First-principles data

Li2Sr6SbAsO12 [R-3, #148], (11-20) biaxial strain, ε = +0.8% by PET-OMat-S (machine-learned potential) → strain energy 0.990 meV per atom, average in-plane stress (tensile positive) 1.373 GPa
α-PbO2-type SnO2 [Pbcn] by HSE → calculated band gap 3.07 eV [expt.: SnO2 (Pbcn): band gap = 3.74 eV (film, optical transmission)]
BeAl2P2S [P-6m2, #187] by PET-MAD-S 1.6+D3(BJ) (machine-learned potential) → V/N 18.4 Å3/atom
Ba2BiTaO6 [P4/mmm] by PW91 (remark: doubtful: it includes the strain energy of another functional's geometry) → E_form -2.46 eV per atom
Al6N5P [Cm, #8], (001) biaxial strain, ε = -2% by GGA-PBE → electron effective mass 0.27 mₑ
ordered Ga0.5Al0.5N [P3m1, #156], -1% uniaxial strain parallel to [1-100] by MACE-MPA-0 (machine-learned potential) → V/N 11.1 Å3/atom
barium tin niobium oxide BaSnNb2O6 [P4/mmm, #123], using the PbSnNb2O6 cell parameters by GGA-PBEsol → density of states within about 0.2 eV of the Fermi energy 0.298 states/eV per atom
RuFeNiAl intermetallic [F-43m, #216] by MACE-MPA-0 (machine-learned potential) → V/N 12.8 Å3/atom
nickel aluminum fluoride NiAlF5 [Immm, #71] by GGA-PBEsol → V/N 11.3 Å3/atom
ordered Ta0.5Nb0.5N [P-6, #174] by r2SCAN+SOC → density of states within about 0.4 eV of the Fermi energy 0.113 states/eV per atom
ordered ZnSe0.5Te0.5 [Pm, #6] by HSE06@PBE → calculated band gap 1.87 eV [expt.: ZnSe0.5Te0.5 (alloy, F-43m): band gap = 2.3 eV]
Hf5Ga3 intermetallic [P63/mcm, #193], (0001) biaxial strain, ε = -2.4% by r²SCAN → density of states within about 0.4 eV of the Fermi energy 0.584 states/eV per atom, strain energy 22.70 meV per atom, average in-plane stress (tensile positive) -8.131 GPa
CdZn3S3Se [P3m1, #156], (0001) biaxial strain, ε = +1.5% by GGA-PBEsol → cell length a 3.967 angstrom, unit-cell edge length c 12.78 angstrom, density ρ 4.611 g/cm^3, average nearest-neighbor distance 2.373 angstrom, minimum distance from S to its nearest neighbors 2.318 angstrom, largest S–ligand distance in the first coordination shell 2.520 angstrom
Mg2Cd4Se3Te3 [P3m1], -1.6% uniaxial strain along [11-20] by MACE-MPA-0+D3(BJ) (machine-learned potential) → strain energy 0.883 meV per atom, σ_uniaxial (tensile > 0) -0.570 GPa
MgHfSi2O7 [C2], -3% uniaxial strain along [010] by MACE-MPA-0 (machine-learned potential) → V/N 11.7 Å3/atom
ordered Zr0.75Hf0.25O2 [P-4m2, #115], (001) biaxial strain, ε = +0.75% by GW (G0W0 from PBE) → calculated lowest direct band-gap energy E_dir 5.633 eV